Computed values

compound	symmetry	case	functional	remark	result	experiment
Ga2Se2Te	C2/m, no. 12	-	DFT-HSE06	-	calculated band gap E_g 0.00 eV	-
B2 AlIr	Pm-3m, no. 221	ε_[001] = -2.25%, uniaxial	PET-OMat-S (machine-learned potential)	-	cell volume per atom 13.6 Å3/atom	-
Sr2CaMoO6	C2/m	-	DFT-HSE06	-	wavenumber of the lowest-lying optical phonon at the Brillouin zone centre (negative if imaginary) 70.78 cm^-1	-
NbTiHfGe	P4mm, no. 99	-	MACE-MPA-0 (machine-learned potential)	-	C44 62.31 GPa; Poisson's ratio (Hill) 0.337; longitudinal sound velocity v_l (polycrystalline) 4.806 km s⁻¹; polycrystalline transverse sound velocity 2.384 km s⁻¹; θ_D from elastic constants 304.9 K	-
Ba2AlVO6	Fm-3m	on the lattice of Sr2AlVO6	PBE0-1/3	-	calculated band gap E_g 4.17 eV	-
AlAgSe2	R-3m, no. 166	-	MACE-MPA-0 (machine-learned potential)	-	cell volume per atom 23.6 Å3/atom	AlAgSe2 (I-42d): volume = 23.83 Å³/atom (diffraction)
Y4S3O4	Amm2	-	optB88-vdW	-	hole effective mass (harmonic mean over directions) 0.919 mₑ	-
SnCa6O8	Fm-3m, no. 225	-	DFT-HSE06	-	calculated direct band gap 4.907 eV	-
SrFe2O6	P-31m	-	SevenNet-l3i5 (machine-learned potential)	not the ground state; without LO-TO splitting	maximum zone-center phonon frequency (no LO-TO splitting) 564 cm^-1	-
VClBr3	Pmn21	at 2 GPa	DFT (LDA)	-	cell volume per atom 25.7 Å3/atom	-
YScAl4	F-43m	-	PET-OMat-S (machine-learned potential)	-	Hill-averaged shear modulus G_H 62.32 GPa; Young's modulus E in the Hill approximation 148.4 GPa; C11 168.5 GPa; C12 35.54 GPa; C44 59.69 GPa; Poisson's ratio (Hill) 0.190	-
ZrAuInCl6	P3m1, no. 156	-	DD-r2SCANH	-	calculated band gap E_g 4.11 eV	-
GaSnCu2P4	I-4, no. 82	-	DFT-PBEsol	-	cell volume per atom 19.5 Å3/atom	-
Co2MoMn	P4/mmm, no. 123	-	DFT-r2SCAN	doubtful	net magnetization 0.04 μB per atom	-
Bi2SnZn	I-42d, no. 122	ε_[001] = +0.75%, uniaxial	DFT-PBEsol	without LO-TO splitting	maximum zone-center phonon frequency (no LO-TO splitting) 171 cm^-1	-
CdNa2Cl4	Cmmm, no. 65	-	DFT-PBEsol	-	formation enthalpy -1.56 eV/atom	-
WLiRbO4	I-4, no. 82	-	r2SCAN0	-	cell volume per atom 18.5 Å3/atom	-
Cd3BeS2Te2	Fmm2, no. 42	-	DFT-PBEsol	-	formation enthalpy -0.51 eV/atom	-
Mg3BeS2Se2	R3m, no. 160	-	PET-OMAD-S (machine-learned potential)	without LO-TO splitting	maximum zone-center phonon frequency (no LO-TO splitting) 570 cm^-1	-
MoV2Te6	C2/m, no. 12	-2.25% strain along [010], no Poisson relaxation	DFT (LDA)	-	average DOS within approximately ±0.2 eV of the Fermi level 0.500 states/eV per atom; E_strained − E_unstrained 5.171 meV/atom; uniaxial normal stress (compression negative) -2.870 GPa	-
Li2BiSbSe4	P2/m	-	TASK	-	calculated band gap E_g 1.66 eV	-
Fe5Pb	P-3m1	-	SOGGA11	-	formation enthalpy 0.14 eV/atom	-
HfTi4C4	I4/m, no. 87	-	SCAN	-	average DOS within approximately ±0.2 eV of the Fermi level 0.264 states/eV per atom	-
ordered Ga0.125Al0.875N	Cmmm, no. 65	biaxially strained by -1% in the (001) plane	DFT-PBEsol	-	E_strained − E_unstrained 3.675 meV/atom; average in-plane normal stress (+ tensile, − compressive) -6.894 GPa	-
SbI3Br2Cl6	P-1, no. 2	at p = 1.5 GPa	r2SCAN+D3(BJ)	-	wavenumber of the lowest-lying optical phonon at the Brillouin zone centre (negative if imaginary) 45.41 cm^-1	-
Zr5MoSi4	P4/m	-	DFT-HSE06	-	cell volume per atom 17.7 Å3/atom	-
PbS2	Pa-3, no. 205	-	DFT-PBEsol	-	birefringence (n_e − n_o) 0.000	-
In2Zr	Fddd, no. 70	-	DFT-HSE06	-	formation enthalpy -0.13 eV/atom	In2Zr (I41/amd): formation enthalpy = -114.6 kJ/mol (298 K, drop solution calorimetry in liquid aluminium)
CuFeB2	Imm2, no. 44	-	DFT-PBEsol	-	average DOS within approximately ±0.2 eV of the Fermi level 0.468 states/eV per atom; avg. Fermi velocity v_F 3.667 10⁵ m/s; Hill-averaged shear modulus G_H 57.87 GPa; Young's modulus E in the Hill approximation 159.3 GPa; Poisson's ratio (Hill) 0.376; longitudinal sound velocity v_l (polycrystalline) 6.652 km s⁻¹	-
MgZnO2	P63mc	at 1.5 GPa	DFT (LDA)	-	calculated band gap E_g 1.76 eV	Mg0.5Zn0.5O (alloy): band gap = 4.5 eV (film)
Sc2Te3	Immm, no. 71	-	DFT (LDA)	-	cell volume per atom 27.6 Å3/atom	Sc2Te3 (Fddd): volume = 29.41 Å³/atom (298 K, diffraction)
MgCd4Te5	R3m	-	HSEsol+SOC	-	calculated direct band gap 1.304 eV	-